formula & space group & system & functional & volume [Å³/atom] & experimental value \\
\hline
Y2Zn2O5 & C2/m & - & DFT-r2SCAN & 14 & - \\
Sc2Re & I4/mmm & - & DFT-r2SCAN & 20 & - \\
La4CuP4O & P2/m & - & r²SCAN+rVV10 & 23 & - \\
Gd2IrO5 & P4_2/m & - & DFT-r2SCAN & 14 & - \\
BiSbSe3 & P2_1/m & - & r²SCAN+rVV10 & 28 & - \\
CaMg2N2 & P-3m1 & - & DFT-r2SCAN & 13 & - \\
CaTh2Sc & P4/mmm & - & DFT-r2SCAN & 32 & - \\
AuScO & P-1 & - & DFT-r2SCAN & 15 & - \\
SiB2O5 & P3121 & - & r²SCAN+rVV10 & 11 & - \\
Zr2AgSi & P2/m & - & DFT-r2SCAN & 19 & - \\
RuNb3O10 & I4/mmm & - & DFT-r2SCAN & 14 & - \\
LaW2N3 & Cmmm & - & DFT-r2SCAN & 14 & - \\
BaTa2Se4 & Pmm2 & - & r²SCAN+rVV10 & 25 & - \\
Mo3Fe2 & P4/mbm & non-spin-polarized & DFT-r2SCAN & 14 & - \\
Cs3RuO2 & P4_2/mnm & - & DFT-r2SCAN & 30 & - \\
RhPdZn2 & P4/mmm & - & DFT-r2SCAN & 14 & - \\
Al7O2F17 & C2/c & - & DFT-r2SCAN & 11 & - \\
Cu2MnTiO6 & P1 & - & r²SCAN+U & 10 & - \\
FeGa & Pnma & - & DFT-r2SCAN & 13 & FeGa (R-3m): volume 13.33 Å³/atom (diffraction) \\
PbTa4O11 & R32 & - & r²SCANh & 13 & PbTa4O11 (R3): volume 12.94 Å³/atom (diffraction) \\
Cu2NbO4F & C2 & - & DFT-r2SCAN & 13 & - \\
MoMn3As3 & P4/nmm & - & r²SCAN+rVV10 & 16 & - \\
NaLi2MnAl3O7 & R3m & - & r²SCAN+U & 9 & - \\
KSmAg6Sc3NbO12 & P312 & - & DFT-r2SCAN & 15 & - \\
BiMo2O7 & Pnma & - & r²SCAN+rVV10 & 14 & - \\
Tb3V & Pnma & - & DFT-r2SCAN & 28 & - \\
NiTi2NbN5 & Cm & - & DFT-r2SCAN & 11 & - \\
Ti3RuGa2Ge3 & P1 & - & DFT-r2SCAN & 16 & - \\
BaFe2O3(OH)2·9H2O & P-1 & - & r²SCAN+U+rVV10 & 9 & - \\
BiPtGaSe4 & Pnma & no spin & r²SCAN+rVV10 & 26 & - \\
Mo3Mn6InSi2 & Immm & non-spin-polarized & DFT-r2SCAN & 13 & - \\
Ca4C3 & C2/m & - & DFT-r2SCAN & 22 & - \\